[BEEF-vdW] NiPt2PdGe2 [P3m1], (11-20) facet, 8.0 Å film: electron work function = 5.03 eV
[DFT-HSE06] Pd3K2Te4 [Fmmm], (110) facet, 11.4 Å film: electron work function = 4.40 eV
[MS-B86bl] PdPt4Ru [P4/mmm], (110) facet, 7.7 Å film: electron work function = 5.33 eV
[v2-sregTM] TaWGe [P-62m], (10-10) surface, 6.1 Å film: electron work function = 4.73 eV
[rVV10] 4Hb-TaS2 [P63/mmc], sheet, 3 layers: electron work function = 5.22 eV; vs experiment: TaS2 (P-3m1): work function = 5.2 eV
[DFT-HSE06] Pt2CoRh6, (100)-oriented slab, about 11 Å thick (on the ordered crystal's own axes) (remark: doubtful): electron work function = 4.51 eV
[DFT-PBEsol] Au2NiMg4 [R-3m], (10-10) facet, 5.2 Å film: electron work function = 3.78 eV
[HSEsol] Sn2Au2CuAg [Cmme], (010) facet, 13.3 Å film: electron work function = 4.62 eV
[DFT-PBEsol] Sn2Ni2ScLa [P-3m1], (10-10) facet, 11.5 Å film: electron work function = 4.61 eV
[DFT-PBEsol] Mn2Ge [P63/mmc], (10-10) facet, 10.7 Å film: electron work function = 4.31 eV
[r2SCAN+rVV10] Ga2Au [Fm-3m], (111) facet, 10.5 Å film: electron work function = 4.44 eV
[DFT-PBEsol] ErH3O3 [P63/m], (0001) surface, 3.5 Å film (remark: not the ground state; doubtful: the run may have ended in a false, metastable or unconverged electronic or spin state): electron work function = 3.67 eV